formula & space group & case & functional & cell volume per atom [Å³/atom] & measured \\
\hline
Sn8Ge7Si & P3m1 & +1% biaxial strain in the (11-20) plane & r²SCAN & 29.1 & - \\
triclinic BaSrSc$_4$O$_8$ & P1 & - & GGA-PBEsol & 17.4 & - \\
orthorhombic FeB & Pnma & non-spin-polarized & GGA-PBEsol & 7.6 & FeB (Pnma): volume 8.23 Å³/atom (300 K, diffraction) \\
triclinic Cs$_2$AlInC$_4$O$_{12}$ & P$\bar{1}$ & - & rMS-RPBEl & 15.1 & - \\
trigonal Sn$_3$Ge$_2$Si$_3$ & P3m1 & - & GFN1-xTB (tight binding) & 26.3 & - \\
rhombohedral In$_4$B$_3$P$_3$As$_4$ & R3m & at a pressure of 4.5 GPa & GGA-PBEsol & 19.4 & - \\
cubic BaYPt$_4$ & F$\bar{4}$3m & - & PET-OMAD-S (machine-learned potential) & 19.4 & - \\
orthorhombic LiCoN & Pmn2$_1$ & +4.5% (010) biaxial strain & GGA-PBEsol & 9.8 & - \\
ScV2 & P6/mmm & - & rSCAN & 16.4 & - \\
Mn6Si & R-3m & - & SevenNet-l3i5 (machine-learned potential) & 11.1 & - \\
chalcopyrite AgAlTe$_2$ & - & -1.5% (100) biaxial strain & PET-MAD-S 1.6+D3(BJ) (machine-learned potential) & 29.8 & unstrained AgAlTe2 (I-42d): volume 29.31 Å³/atom (diffraction) \\
Hf2FeIr2CoGa2 & P-4m2 & - & DFT-LDA & 14.1 & - \\